First-principles data

titanium molybdenum silicide TiMoSi (#129); DFT-r2SCAN; computed band gap E$_g$ 0.0 eV
RaAuSF (P4/nmm); LDA+SOC (remark: doubtful: the gap is so narrow that the bands may be crossed or inverted); computed band gap E$_g$ 0.1 eV
SrO2 (Cmcm), +0.75% uniaxial strain along [001]; evGW@r2SCAN; computed band gap E$_g$ 6.4 eV
manganese cobalt arsenide MnCoAs$_4$ (#10); DFT-HSE06; computed band gap E$_g$ 0.0 eV
2H-ScCuO$_2$, under uniaxial strain of -3% in the [1$\bar{1}$00] direction; HSE12; computed band gap E$_g$ 4.0 eV [expt.: unstrained ScCuO2 (3-layer polytype, R-3m): optical gap 3.88 eV (powder, UV-vis absorption spectra)]
AgInTe$_2$ (silver indium telluride) (#122), -2.4% biaxial (100) strain at constant perpendicular cell length; M11; computed band gap E$_g$ 5.2 eV [expt.: unstrained AgInTe2 (I-42d): band gap 1.0 eV (approximate)]
Mo4S3SeTe4 (P3m1); DFT-HSE06; computed band gap E$_g$ 0.0 eV
MgZn2S3 (P3m1), at 1 GPa; HSE12; computed band gap E$_g$ 4.0 eV
strontium copper phosphide SrCuP (#216); GW (G₀W₀@r2SCAN); computed band gap E$_g$ 0.6 eV
Mg-Zr-Zn compound MgZrZn (#129); DFT-PBEsol; computed band gap E$_g$ 0.0 eV
K2CN2 (C2/m); DFT-HSE06; computed band gap E$_g$ 4.5 eV
cadmium lead sulfide Cd$_3$PbS$_4$ (#221); DFT-HSE06; computed band gap E$_g$ 0.0 eV
ordered SnCdS$_{0.5}$Se$_{1.5}$ (#160); HSEsol; computed band gap E$_g$ 0.3 eV
zinc-blende indium nitride; DFT-HSE06; computed band gap E$_g$ 0.5 eV [expt.: band gap 0.61 eV (zincblende, direct)]
CsAgC2 (C2/m); DD-RSH-CAM; computed band gap E$_g$ 4.8 eV
AlAsO$_4$ (aluminum arsenate) (#152), biaxially strained by +0.75% in the (0001) plane; DFT-r2SCAN; computed band gap E$_g$ 5.0 eV
sodium bismuth hafnium oxide NaBiHf$_2$O$_6$ (#44), +2% axial strain along [001] at fixed cross-section; DFT-r2SCAN; computed band gap E$_g$ 3.6 eV
Mo$_2$Ru$_2$CoIrSi$_6$ (#42); HISS; computed band gap E$_g$ 0.0 eV
CdI2-type hafnium disulfide; HSE06+D3(BJ); computed band gap E$_g$ 1.8 eV [expt.: band gap 1.9 eV]
SnGe$_2$Br$_6$ (#12); optB88-vdW; computed band gap E$_g$ 1.9 eV
silver thallium telluride AgTlTe (#129); rMS-RPBEl; computed band gap E$_g$ 0.5 eV
tantalum palladium phosphide TaPd$_2$P$_2$ (#164), lattice parameters set to ZrPd$_2$P$_2$ values; PBEsol+DMFT; computed band gap E$_g$ 0.0 eV
Cu2InAlOSe3 (P1); r2SCANh; computed band gap E$_g$ 0.9 eV
NaO$_3$ (sodium ozonide) (#4), +1% axial strain along [001] at fixed cross-section; DFT-HSE06 (remark: doubtful: it relaxed to a cell whose proportions differ from the given one's by over 8%); computed band gap E$_g$ 0.0 eV